LiScSi2O6 (C2/c): calculated and measured properties

Bulk modulus. Calculations give 111 GPa with AFQMC on the volume (with the RPA's size correction and r²SCAN's curve) and 112 GPa with r2SCAN meta-GGA. Measurements give 111 GPa (clinopyroxene HT-C2/c).

Volume. Calculations give 11.06 Å³/atom with rigid-ion Morse (force field), 10.92 Å³/atom with r²SCAN+rVV10, 10.97 Å³/atom with AFQMC on the volume (with the RPA's size correction and r²SCAN's curve), 11.46 Å³/atom with MACE-MPA-0 (machine-learned potential), 11.04 Å³/atom with DFT (PBEsol), 11.04 Å³/atom with r2SCAN meta-GGA, 11.08 Å³/atom with HSE06 hybrid DFT, 10.91 Å³/atom with r²SCAN+D3(BJ) and 11.41 Å³/atom with DFT (PBE). Experiment gives 11.02 Å³/atom (diffraction) and 11.02 Å³/atom (diffraction).